Calculated properties

Task: estimate the optB88-vdW result for Sb2InSn (P4/mmm) (-1% biaxial strain parallel to (001)).
Answer: volume 29.9 A^3/atom

Q: What does DFT (r2SCAN) give for GaAgSeSO8 (C2/m) (C2/m chemical order, 100% hetero-pairs)?
A: The median optical transition energy is 10.55 eV and the ΔE vs. Cm order is -2.176 meV/atom.

Task: estimate the DFT (LDA) result for GeSi4C4Sn (I-4) (remark: doubtful: it includes the strain energy of another functional's geometry).
Answer: formation energy 0.18 eV/atom

Q: What does hybrid DFT (HSE06) give for calcium nickel fluoride (CaNiF6) (R-3) ((11-20) plane strained biaxially by +3.6%, remaining dimensions unchanged)?
A: The theoretical energy band gap is 4.29 eV.

Q: What does DFT (r2SCAN) give for Sr4SO3 (P-43m)?
A: The formation energy is -2.57 eV/atom.

Task: estimate the MACE-MPA-0 (machine-learned potential) result for Zn2GeSnAs4 (I-42m).
Answer: formation energy -0.17 eV/atom

As measured, unstrained Al2Te3 (hexagonal, P63mc) has a band gap of 2.2 eV.
Q: What does hybrid DFT (HSE06) give for aluminum telluride (Al2Te3) (I41md) (+3.6% [110] uniaxial strain, lateral dimensions fixed)?
A: The theoretical smallest direct gap is 2.617 eV, the strain energy is 4.904 meV/atom and the uniaxial stress (tension positive) is 1.260 GPa.

Task: estimate the DFT (r2SCAN) result for Sn4SiGe3 (R3m).
Answer: formation energy 0.11 eV/atom

Q: What does hybrid DFT (HSE06) give for chromium tin oxide (CrSn2O6) (P42/mnm) (-2.4% [110] uniaxial strain, lateral dimensions fixed)?
A: The net magnetization is 0.22 Bohr magnetons per atom.

As measured, VBiO4 (I41/a) has a = 5.147, c = 11.722 Å (tetragonal scheelite type). As measured, VBiO4 (pucherite, Pbcn) has a density of 6.63 g/cm³ (calculated from unit cell, X-ray).
Task: estimate the hybrid DFT (HSE06) result for tetragonal scheelite VBiO4 (I41/a).
Answer: a-axis lattice constant 5.115 angstrom, unit cell dimension c 11.63 angstrom, volumetric mass density 7.073 g/cm³ and mean NN distance 1.833 angstrom

As measured, unstrained Zn2GeO4 (R-3) has a volume of 13.41 Å³/atom (diffraction).
Q: What does DFT (r2SCAN) give for rhombohedral Zn2GeO4 (-3% axial strain in the [0001] direction)?
A: The volume is 13.1 A^3/atom.

Q: What does optB88-vdW give for La2Pt3Hg3 (Amm2)?
A: The theoretical energy band gap is 0.00 eV.